When B1 AlN (under biaxial strain of -1.5% in the (111) plane, other dimensions fixed) is calculated with MEAM (force field), the energy relative to the unstrained cell is 9.341 meV/atom and the mean in-plane stress, positive in tension is -12.16 GPa.
We ran EAM (force field) on Au2CuPt3 in P-3m1 (-0.5% uniaxial strain parallel to [1-100]) and found that its energy relative to the unstrained cell is 0.160 meV/atom and its uniaxial stress, positive in tension is -0.684 GPa.
We ran LDA on PVO4 in I41/amd and found that its volume is 9.4 Å³/atom. In experiments on PVO4 (Cmcm), the volume is 10.65 Å³/atom (diffraction).
We ran r²SCAN+rVV10 on ReS2Se2W in Cm and found that its density is 8.514 g/cm³, its mean distance to the nearest neighbour is 2.422 Å, its lattice constant a is 12.96 Å, its lattice constant b is 3.209 Å, its lattice constant c is 5.603 Å and its β of the conventional cell is 97.39 °.
When ordered Ge0.6Si0.4 in R-3m is calculated with PET-OMAD-S (machine-learned potential), the lowest optical phonon at the zone centre (negative if imaginary) is 47.73 cm⁻¹.
When cubic TiS2 in Fd-3m (-2.25% biaxial strain in the (110) plane) is calculated with PET-MAD-S 1.6+D3(BJ) (machine-learned potential), the lowest optical phonon at the zone centre (negative if imaginary) is 107.8 cm⁻¹.
We ran PBEsol+DMFT on ordered Ta1.5Nb0.5C in Pm and found that its largest lasting moment of a d shell in the paramagnet is 0.044 μB, its largest instantaneous moment of a d shell is 1.679 μB and its mass enhancement of the quasiparticles is 1.023.
When NiAs-type BaO in P6_3/mmc (-1% biaxial strain parallel to (11-20)) is calculated with rigid-ion Morse (force field) (remark: without LO-TO splitting), the highest zone-center phonon is 472 cm-1. In the lab, unstrained BaO (Fm-3m) shows a highest zone-centre phonon of 146 cm⁻¹ (infrared TO mode).
When AsGaO3 in R3m is calculated with PET-MAD-S 1.6 (machine-learned potential) (remark: without LO-TO splitting), the highest zone-center phonon is 768 cm-1.
We ran rev-vdW-DF2 on cubic SiV3 (remark: without LO-TO splitting) and found that its highest zone-center phonon is 344 cm-1.
When Cl2F2V in P2/c (P = 6 GPa) is calculated with HISS, the theoretical band gap is 2.52 eV.
When GeN2PTi4 in P-6m2 is calculated with PBEsol, the formation energy is -1.47 eV/atom.